ZrCuSn2 (P4/nmm): calculated and measured properties

Lattice constant c
- experiment: 9.225 Å
- calculated, PBEsol: 9.148 Å

Lattice constant a
- experiment: 4.135 Å
- calculated, PBEsol: 4.134 Å